PBE+U run on Sr3Ru2MnO9 (P63mc) finished: cell volume per atom = 13 Å³ per atom
GFN1-xTB (tight binding) run on zinc-blende BP (F4̄3m), -1% uniaxial strain along [110] finished: cell volume per atom = 12 Å³ per atom [lab value: unstrained BP (F-43m): volume = 11.77 Å³/atom (diffraction)]
GGA-PBEsol run on tetragonal Ti₂La₃N₃O₄ (I4̄m2) finished: electron effective mass m* = 0.43 m0
MACE-MPA-0+D3(BJ) (machine-learned potential) run on HfSSe (P-3m1), P-3m1 order with 38% unlike pairs finished: cell volume per atom = 23 Å³ per atom
LDA (VWN) run on HfZrSe4 (R-3m), at 6 GPa finished: D(E) averaged from about 0.2 eV below to about 0.2 eV above EF = 0.365 states/eV per atom
r2SCAN meta-GGA run on monoclinic GaSc₄YN₆ (Cm), -0.5% biaxial strain in the (100) plane finished: electron effective mass m* = 0.30 m0
r2SCAN meta-GGA run on tetragonal HfGeO₄ (P4̄m2) (remark: doubtful) finished: mh* (harmonic average over directions) = 1.626 m0
GGA-PBEsol run on Sc3AlN4 (C2/m), -2.4% biaxial strain in the (001) plane, other dimensions held finished: energy difference ΔE with respect to the unstrained lattice = 22.21 meV atom⁻¹, avg. in-plane stress (+ = tension) = -15.00 GPa